PBEsol predicts that calcite-type ScBO3 has a K0 of 172 GPa. As measured, it has a bulk modulus of 166 GPa (synchrotron powder XRD in a diamond anvil cell at room temperature).
GW (G0W0@LDA) gives K2S (Fm-3m) (+2% uniaxial strain along [111]) a calculated Eg (direct) of 4.269 eV.
PBEsol gives TaWMo2 (Fm-3m) a crystal density of 14.56 g/cm³, a ⟨dNN⟩ of 2.742 Å, a lattice parameter a of 6.333 Å and an average nearest-neighbor distance at the 8-coordinate Ta site of 2.742 Å.
AM05 predicts that ScY2GaN4 (R-3m) (on the lattice of ScIn2GaN4) has a calculated Eg (direct) of 1.144 eV.
PET-OMAD-S (machine-learned potential) predicts that YGa2 (P6/mmm) (-2.25% biaxial strain in the (11-20) plane, other dimensions held) (remark: without LO-TO splitting) has a top zone-centre optical mode of 294 cm-1.
PBEsol predicts that hcp Mg has a K0 of 38 GPa. When Mg (P63/mmc) is measured, the bulk modulus is 35.4 GPa (300 K).
PBEsol gives wurtzite BP (+2.4% biaxial strain in the (11-20) plane, other dimensions held) a hole effective mass mh* harmonically averaged over directions of 0.360 mₑ, a ΔE vs. the undeformed cell of 18.28 meV/atom and a mean in-plane stress (negative in compression) of 10.12 GPa.
PBEsol predicts that KNa3I4 (Pm-3m) has a K0 of 16 GPa.
HSE06@PBE predicts that MgAl2O4 spinel (Fd-3m) has a calculated band-gap energy of 7.08 eV.
mBJ predicts that antifluorite Na2S (Fm-3m) has a calculated band-gap energy of 5.01 eV.
PBEsol gives Zn2STe (R3m) (-1% uniaxial strain along [0001]) an elastic constant C13 of 38.49 GPa, an elastic constant C33 of 116.5 GPa, an elastic constant C44 of 23.71 GPa, a ΔE vs. the undeformed cell of 0.878 meV/atom, a uniaxial tensile stress (negative in compression) of -0.982 GPa and a Poisson's ratio from the Hill-averaged bulk and shear moduli of 0.307.
WC gives Nb3Sb (Pm-3n) (at 9 GPa) (remark: doubtful) a near-Fermi-level density of states (DOS, window half-width ≈ 0.2 eV) of 0.453 states/eV per atom.
PBE predicts that rocksalt SnSb has an elastic constant C44 of 15.09 GPa, a Poisson's ratio from the Hill-averaged bulk and shear moduli of 0.288, a longitudinal wave speed cL in a polycrystal of 3.575 km s⁻¹, a polycrystalline shear wave velocity of 1.949 km s⁻¹ and a Debye temperature derived from elastic moduli of 209.2 K. Experimentally, SnSb (rhombohedral, incommensurately modulated superlattice, R-3m) has a Debye temperature of 208 K (calorimetric, specific heat).
PBEsol on HSE06 bands with spin–orbit coupling gives SrGaSiH (P3m1) (-2% biaxial strain in the (0001) plane) a μn (directional avg., T = 300 K) of 246.6 cm²/Vs, an average electron mobility in the strained plane at 300 K of 307.8 cm²/Vs, a mobility of electrons along the normal to the strained plane at T = 300 K of 124.2 cm²/Vs, a hole mobility μh at 300 K (averaged over directions) of 222.2 cm²/Vs, a mean in-plane hole mobility at 300 K (plane of strain) of 250.7 cm²/Vs and a hole drift mobility perpendicular to the plane of strain (T = 300 K) of 165.3 cm²/Vs.
r2SCAN predicts that IrSe2 (P42/mnm) has a near-Fermi-level density of states (DOS, window half-width ≈ 0.2 eV) of 1.123 states/eV per atom.
PBEsol gives chalcopyrite CuAlSe2 (I-42d) (remark: without LO-TO splitting) a top zone-centre optical mode of 360 cm-1.
vdW-DF-cx predicts that HfNiGe (F-43m) has a hole effective mass mh* harmonically averaged over directions of 0.542 mₑ, a polycrystalline shear modulus in the Voigt-Reuss-Hill approximation of 77.51 GPa, a Young's modulus E in the Hill approximation of 196.9 GPa, an elastic constant C11 of 248.3 GPa and an elastic constant C12 of 90.31 GPa.
HSE06 gives cubic BaF2 a calculated Eg (direct) of 8.959 eV. When it is measured, the smallest direct gap is 11.0 eV (fluorite, single crystal, Γ15-Γ1 interband transition, above exciton peak, reflection spectra).
PBEsol predicts that MoP (P-6m2) (at 6 GPa) has a near-Fermi-level density of states (DOS, window half-width ≈ 0.2 eV) of 0.366 states/eV per atom, a Fermi velocity averaged over the Fermi surface of 6.531 10⁵ m/s, a polycrystalline shear modulus in the Voigt-Reuss-Hill approximation of 155.3 GPa, a Young's modulus E in the Hill approximation of 389.6 GPa, an elastic constant C11 of 398.7 GPa and an elastic constant C12 of 152.9 GPa.
rev-vdW-DF2 predicts that C (R-3m) (-3% biaxial strain in the (0001) plane) has a lattice parameter a of 2.391 Å, a lattice constant c of 20.08 Å, a crystal density of 2.408 g/cm³, a ⟨dNN⟩ of 1.380 Å, a shortest center-to-vertex distance in the C coordination polyhedron of 1.380 Å and a longest C–neighbour distance in the first coordination sphere of 1.380 Å. Measurements on unstrained C (hexagonal diamond, P63/mmc) find a density of 3.51 g/cm³ (theoretical density).
PBE predicts that A15 V3Au has a mean atomic volume of 14.4 Å3/atom. Measurements on V3Au (Pm-3m) find a volume of 15.57 Å³/atom (diffraction).
MS2 predicts that CdTe (P6_3/mmc) has a near-Fermi-level density of states (DOS, window half-width ≈ 0.2 eV) of 0.184 states/eV per atom and a Fermi velocity averaged over the Fermi surface of 4.913 10⁵ m/s.
MACE-MPA-0 (machine-learned potential) gives hcp Zn (P63/mmc) (+2.4% uniaxial strain along [11-20]) a ΔE vs. the undeformed cell of 1.824 meV/atom and a uniaxial tensile stress (negative in compression) of 1.419 GPa.
PET-OMat-S (machine-learned potential) predicts that lonsdaleite Si has a mean atomic volume of 20.4 Å3/atom. Experimentally, Si (Fd-3m) has a volume of 20.02 Å³/atom (300 K, diffraction).